DFT results

Crystal & Symmetry & Case & Method & Remark & Result & experiment \\
\hline
Ti2NiB2 & Cmmm, orthorhombic & - & GGA-PBEsol & - & density of states N(E) averaged over approximately E_F ± 0.2 eV 0.643 states/eV per atom; modulus of rigidity (Hill average) 150.5 GPa; Young's modulus (Voigt–Reuss–Hill average) 367.2 GPa; Poisson's ratio (Hill) 0.220; longitudinal sound speed in the polycrystalline material 8.589 km/s; aggregate shear-wave velocity V_S 5.146 km/s & - \\
MoIrAl & Imma & - & HISS & - & density of states N(E) averaged over approximately E_F ± 0.2 eV 0.547 states/eV per atom & - \\
MgSc3O & Pm-3m, cubic & - & revTPSS & - & density of states N(E) averaged over approximately E_F ± 0.2 eV 0.537 states/eV per atom & - \\
Ir2Ni4In2BC & I4/mmm, tetragonal & - & r2SCAN+rVV10 & - & density of states N(E) averaged over approximately E_F ± 0.2 eV 0.518 states/eV per atom & - \\
BaWO3 & Pm-3m, cubic & - & r2SCAN+SOC & - & density of states N(E) averaged over approximately E_F ± 0.2 eV 0.336 states/eV per atom & - \\
YTiB4 & Immm & on the lattice of YZrB4 & HISS & - & density of states N(E) averaged over approximately E_F ± 0.2 eV 0.184 states/eV per atom & - \\
BaHfBi2 & R-3m, rhombohedral & - & GGA-PBEsol & - & density of states N(E) averaged over approximately E_F ± 0.2 eV 0.249 states/eV per atom; avg. Fermi velocity v_F 5.929 10⁵ m/s & - \\
Cr7Ir & I4/mmm, tetragonal & - & mBEEF & doubtful & density of states N(E) averaged over approximately E_F ± 0.2 eV 0.589 states/eV per atom; spin polarization around the Fermi energy 83.56 %; largest atomic spin magnetic moment 2.931 Bohr magnetons & - \\
Mg2Nb2Zr & I4/mmm, tetragonal & - & r2SCAN meta-GGA & - & density of states N(E) averaged over approximately E_F ± 0.2 eV 0.852 states/eV per atom & - \\
LaRh3B & Pm-3m, cubic & - & MGGAC & - & density of states N(E) averaged over approximately E_F ± 0.2 eV 0.708 states/eV per atom & - \\
NbIr & Cmmm & - & GGA-PBEsol & - & density of states N(E) averaged over approximately E_F ± 0.2 eV 0.784 states/eV per atom; avg. Fermi velocity v_F 4.412 10⁵ m/s & - \\
SrCaIr4Ge4 & Cmmm, orthorhombic & (001) biaxial strain, ε = +1.5% & HISS & - & density of states N(E) averaged over approximately E_F ± 0.2 eV 0.199 states/eV per atom; ΔE vs. the undeformed cell 6.762 meV atom⁻¹; mean biaxial stress (tension positive) 3.848 GPa & - \\
BaLa3Zn2 & P4mm, tetragonal & - & HSE06 hybrid DFT & doubtful & density of states N(E) averaged over approximately E_F ± 0.2 eV 0.611 states/eV per atom & - \\
VPd5Zn & P4/mmm & - & r2SCAN meta-GGA & - & density of states N(E) averaged over approximately E_F ± 0.2 eV 0.361 states/eV per atom & - \\
ScHfSnN & P-3m1, trigonal & - & HSE06 hybrid DFT & - & density of states N(E) averaged over approximately E_F ± 0.2 eV 0.261 states/eV per atom & - \\
Hf3WCN3 & Amm2, orthorhombic & - & HISS+SOC & - & density of states N(E) averaged over approximately E_F ± 0.2 eV 0.179 states/eV per atom & - \\
Nb2CSb & P63/mmc, hexagonal & at the lattice parameters of Hf2CSb & MS1 & - & density of states N(E) averaged over approximately E_F ± 0.2 eV 0.679 states/eV per atom & - \\
GeSc2STe3 & R3m, rhombohedral & (0001) biaxial strain, ε = +1% & OFR2 & - & density of states N(E) averaged over approximately E_F ± 0.2 eV 0.263 states/eV per atom & - \\
LaMnGe & P4/nmm, tetragonal & - & WC & - & density of states N(E) averaged over approximately E_F ± 0.2 eV 0.801 states/eV per atom; spin polarization around the Fermi energy -70.70 %; largest atomic spin magnetic moment 2.027 Bohr magnetons & ordered moment = 2.41 μB (for Mn, 280 K, neutron powder diffraction) \\
SrZnSi & P63/mmc & - & TM & - & density of states N(E) averaged over approximately E_F ± 0.2 eV 0.238 states/eV per atom & - \\
Zn3ScS4 & Cmmm, orthorhombic & - & rev-vdW-DF2 & - & density of states N(E) averaged over approximately E_F ± 0.2 eV 0.364 states/eV per atom & - \\
RuRh2Pd & P4/mmm, tetragonal & - & HSE06 hybrid DFT & - & density of states N(E) averaged over approximately E_F ± 0.2 eV 0.812 states/eV per atom; avg. Fermi velocity v_F 6.079 10⁵ m/s & - \\
Ti3W5 & Pmm2, orthorhombic & - & BLYP & - & density of states N(E) averaged over approximately E_F ± 0.2 eV 1.121 states/eV per atom & - \\
ZrMo3CN3 & Amm2, orthorhombic & at the lattice parameters of ZrNb3CN3 & DFT-LDA & - & density of states N(E) averaged over approximately E_F ± 0.2 eV 0.660 states/eV per atom & - \\
IrNiSn4 & P4/mmm, tetragonal & - & DFT-LDA & - & density of states N(E) averaged over approximately E_F ± 0.2 eV 0.363 states/eV per atom & - \\
HfZr2MoN4 & P-6m2, hexagonal & - & HSE06 hybrid DFT & - & density of states N(E) averaged over approximately E_F ± 0.2 eV 0.273 states/eV per atom & - \\
Sr3PdAs4 & Immm, orthorhombic & (001) biaxial strain, ε_∥ = +2.4%, ε_⊥ = 0 & SOGGA & - & density of states N(E) averaged over approximately E_F ± 0.2 eV 0.307 states/eV per atom; ΔE vs. the undeformed cell 10.96 meV atom⁻¹; mean biaxial stress (tension positive) 2.712 GPa & - \\
Hf2MnRh & P4/mmm, tetragonal & - & r2SCAN meta-GGA & - & density of states N(E) averaged over approximately E_F ± 0.2 eV 0.223 states/eV per atom; modulus of rigidity (Hill average) 87.27 GPa; Young's modulus (Voigt–Reuss–Hill average) 226.9 GPa; second-order elastic constant C11 342.4 GPa; second-order elastic constant C12 111.2 GPa; second-order elastic constant C13 110.9 GPa & - \\
Sc4N3 & Pm-3m, cubic & - & LAK & - & density of states N(E) averaged over approximately E_F ± 0.2 eV 0.535 states/eV per atom & - \\
Ir2CoNi & C2/m, monoclinic & - & MS0 & - & density of states N(E) averaged over approximately E_F ± 0.2 eV 0.957 states/eV per atom; avg. Fermi velocity v_F 3.766 10⁵ m/s; spin polarization around the Fermi energy 6.04 %; largest atomic spin magnetic moment 1.733 Bohr magnetons & - \\
BaLaZn2Si2 & P-3m1, trigonal & (0001) biaxial strain, ε_∥ = +2%, ε_⊥ = 0 & MS1 & - & density of states N(E) averaged over approximately E_F ± 0.2 eV 0.514 states/eV per atom & - \\
ZrNbAl4 & F-43m, cubic & (001) biaxial strain, ε = +1% & optB86b-vdW & - & density of states N(E) averaged over approximately E_F ± 0.2 eV 0.394 states/eV per atom; ΔE vs. the undeformed cell 2.947 meV atom⁻¹; mean biaxial stress (tension positive) 2.812 GPa & - \\